| Compound | Space group | System | Method | Remark | Result | experiment |
|---|---|---|---|---|---|---|
| rhombohedral La₃Au₃Bi₂SbH₃ | No. 146 | - | GGA-PBEsol | - | C33 82.29 GPa; C44 47.05 GPa; ν (Hill average) 0.274; longitudinal sound speed in the polycrystalline material 3.475 km/s; speed of sound (shear waves, polycrystal) 1.940 km/s; Debye characteristic temperature from elastic data 233.5 K | - |
| CuYSn | P63mc | - | GGA-PBEsol | without LO-TO splitting | highest Γ-point phonon frequency 196 1/cm | - |
| WPtS2Se2 | C2/m | - | rVV10 | doubtful: it relaxed to a cell whose proportions differ from the given one's by over 8% | calculated electronic band gap 0.00 eV | - |
| SrYAuSeTe2 | Cmcm | - | SevenNet-0 (machine-learned potential) | - | volume 29.1 A^3/atom | - |
| rock-salt AgBr | Fm-3m | - | B1WC | - | calculated electronic band gap 1.75 eV | band gap = 2.69 eV (4.2 K, optical absorption) |
| monoclinic Ta₆O | No. 12 | +2.4% biaxial strain in the (001) plane | r²SCAN | - | maximum first-shell bond length around tantalum 2.287 Å; out-of-plane strain ε⊥ for the (001) orientation -2.324 % | - |
| tetragonal YScInAl | No. 99 | - | r²SCAN | - | formation energy from the elements -0.51 eV per atom | - |
| hexagonal Mg₂IrAl₃ | No. 194 | - | WC | - | electronic density of states near the Fermi level (within about 0.4 eV) 0.397 states/eV per atom | - |
| rhombohedral Cd₄PbS₃Te₂ | No. 160 | - | DFT-LDA | - | calculated electronic band gap 0.15 eV | - |
| cubic Cs₃SO₄F | No. 215 | - | SevenNet-l3i5 (machine-learned potential) | - | B0 24 GPa | - |
| hexagonal SrTe | No. 194 | +1.2% uniaxial strain along [11-20] | r²SCAN | - | mean transverse normal strain -0.318 % | - |
| orthorhombic Ca₆HfSe₅S₃ | No. 42 | - | r²SCAN | - | static dielectric constant κ 11.8 | - |